First-principles data

## dichlorodifluoromethane (CCl2F2) in Fdd2, no. 43, under an applied pressure of 6 GPa
MACE-MPA-0+D3(BJ) (machine-learned potential) results
remark: doubtful: it relaxed to a cell whose proportions differ from the given one's by over 8%
volume: 14.8 Å³/atom

## CrCo2In in I4/mmm, no. 139
HSE results
remark: doubtful
volume: 15.7 Å³/atom

## AlBN2 in P-4m2, no. 115, (110) in-plane biaxial strain of -0.75%
BLYP results
volume: 8.3 Å³/atom

## RhSb in P63/mmc, no. 194
vdW-DF results
volume: 20.9 Å³/atom
experiment: RhSb (Pnma): volume = 18.26 Å³/atom (diffraction)

## Ge3SiO8 in Immm
r²SCAN results
volume: 8.9 Å³/atom

## Nb3Mo2Rh in P4/mmm, no. 123
r²SCAN results
volume: 16.5 Å³/atom

## Ga2TeSSe in Cc
LC-ωPBE results
volume: 28.1 Å³/atom

## Ag2CuPS4 in I-4, no. 82
PET-OMAD-S (machine-learned potential) results
volume: 19.2 Å³/atom

## Ni2In in Fd-3m
optB88-vdW results
volume: 14.1 Å³/atom
experiment: Ni2In (P63/mmc): volume = 13.56 Å³/atom (diffraction)

## TaGe in P-6m2
SCAN results
volume: 16.4 Å³/atom

## In4PAsSb2 in Cm, no. 8
GGA-PBEsol results
volume: 30.6 Å³/atom

## RuIrAu2 in I-4m2, no. 119
LDA results
volume: 15.0 Å³/atom

## Na2GeN2 in I4/mmm, no. 139
SOGGA results
volume: 16.0 Å³/atom

## AlCu in Cmcm, no. 63
GGA-PBEsol results
volume: 13.3 Å³/atom
experiment: AlCu (C2/m): volume = 14.03 Å³/atom (diffraction)

## Na4Se3S in P3m1, no. 156
HSE results
volume: 24.8 Å³/atom

## ScIrPdIn in I-4m2, no. 119
HSE results
volume: 16.9 Å³/atom